Simulation summary

## ZnAl2O4 spinel in Fd-3m, -0.75% uniaxial strain along [111]
PBEsol results
volume: 9.4 Å³ per atom
experiment: unstrained ZnAl2O4 (Fd-3m): volume = 9.46 Å³/atom (diffraction)

## Hf2 Hg1 Ti1 in P4/mmm
LDA results
volume: 19.1 Å³ per atom

## Br5 Cl1 Rb2 V2 in Amm2
r2SCAN results
remark: not the ground state
volume: 30.4 Å³ per atom

## CoIn4 in Pm-3m
rev-vdW-DF2 results
volume: 24.6 Å³ per atom